With r2SCAN, we obtain for C₈PbSi₇ in P3m1 a V/N of 11.2 Å³/atom. With LDA, we obtain for B2 ClCs a static dielectric constant κ of 7.3. In experiments on it, the static permittivity is 7.2. Calculations on InScO3 in P3m1 (on the lattice of LuScO3) with PBEsol yield an average nearest-neighbor distance of 2.146 Å and an average In-site bond length (7 nearest neighbors) of 2.290 Å. With PET-OMAD-S (machine-learned potential), we obtain for N₅Sc₄Y in R3̄m a bulk elastic modulus of 195 GPa. Calculations on orthorhombic MoO₃ with rev-vdW-DF2 yield a theoretical minimum vertical band gap of 2.632 eV. Measurements on MoO3 (orthorhombic alpha-MoO3, Pnma) find a smallest direct gap of 3.2 eV (nanostructure, diffuse reflectance spectroscopy). Calculations on CuZn2GaSe4 in R3m with r2SCAN yield a cell parameter a of 4.015 Å, a cell parameter along the c axis of 39.03 Å, a density ρ of 5.302 g/cm^3, an average nearest-neighbor distance of 2.407 Å, a min. Se–1NN distance of 2.354 Å and a longest Se–X distance (X = first-shell neighbor) of 2.635 Å. With rigid-ion Morse (force field), we obtain for Sn3SiO8 in P2 (+3% uniaxial strain along [100], other dimensions held) an E_strain of 9.781 meV per atom and a σ (uniaxial, tension positive) of 9.362 GPa. Calculations on GeSn in Pmma ([100], [010] shear strain component = +1.5%) with PW91 (remark: doubtful) yield a D(E) averaged from about 0.2 eV below to about 0.2 eV above EF of 0.120 states/eV per atom. With PBEsol, we obtain for O₃SrTi in P4mm (ε_biax = +1.6% in the (001) plane) (remark: doubtful) a hole effective mass mh* harmonically averaged over directions of 1.148 mₑ. Calculations on FeMn₆Ni₇ in P4/mmm with PBE yield a cell parameter a of 2.930 Å, a cell parameter along the c axis of 20.09 Å, a density ρ of 7.664 g/cm^3 and an average nearest-neighbor distance of 2.516 Å. Calculations on As₂Ga₃P₅Sb₄ in R3m with PET-OMAD-S (machine-learned potential) yield a V/N of 27.2 Å³/atom. Calculations on NbO₈TaY₂ in C2 with SevenNet-l3i5 (machine-learned potential) (remark: without LO-TO splitting) yield a highest Γ-point phonon frequency of 786 cm-1. With PBEsol, we obtain for Sb₂V₃ in R3̄m (ε_biax = +2% in the (0001) plane) a D(E) averaged from about 0.2 eV below to about 0.2 eV above EF of 0.918 states/eV per atom. Calculations on HfTiGe2Si2 in F222 with MACE-MPA-0 (machine-learned potential) yield a shear modulus (VRH average) of 90.36 GPa and a VRH-averaged elastic modulus E of 222.6 GPa. With SCAN, we obtain for B2 AlNi (pressurized to 10 GPa) a D(E) averaged from about 0.2 eV below to about 0.2 eV above EF of 0.380 states/eV per atom and a mean Fermi speed of 7.752 10⁵ m/s. Calculations on Ge₄SSeTe₂ in C2/m with MACE-MPA-0 (machine-learned potential) yield a V/N of 24.1 Å³/atom. Calculations on Sb₄SeTe₅ in R3̄m with LDA yield an E_form of -0.15 eV per atom. With PBE, we obtain for O₈SiTi₃ in R3̄ an E_form of -2.68 eV per atom. With Stillinger-Weber (force field), we obtain for Cd₅S₅SeZn in P3m1 an elastic constant C44 of 37.11 GPa, an isotropic Poisson ratio (VRH) of 0.242, a polycrystalline P-wave velocity of 4.883 km s⁻¹, a transverse sound velocity vt of the polycrystalline aggregate of 2.849 km s⁻¹ and a Debye temperature (elastic) of 324.3 K. Calculations on Ta2WMoP4 in Pmm2 (+0.5% uniaxial strain along [100]) with r2SCAN yield a cell parameter a of 3.290 Å, a cell parameter along the b axis of 6.494 Å, a cell parameter along the c axis of 5.667 Å, a density ρ of 10.50 g/cm^3, an average nearest-neighbor distance of 2.478 Å and a min. Mo–1NN distance of 2.464 Å. Calculations on Ge₆SiSn₅ in P31m with HSEsol yield a theoretical E_gap of 0.00 eV. Calculations on SeTe₃Zn₄ in R3m (-1.5% uniaxial strain parallel to [0001]) with PET-MAD-S 1.6 (machine-learned potential) yield a V/N of 26.8 Å³/atom. Calculations on BaCa₂P₂ in Cmc2₁ with MACE-MPA-0 (machine-learned potential) (remark: without LO-TO splitting) yield a highest Γ-point phonon frequency of 279 cm-1. Calculations on Fe6Al2C in P4/mmm with MACE-MPA-0 (machine-learned potential) yield a lowest Γ-point phonon frequency excluding acoustic modes (imaginary reported as negative) of 157.4 cm-1.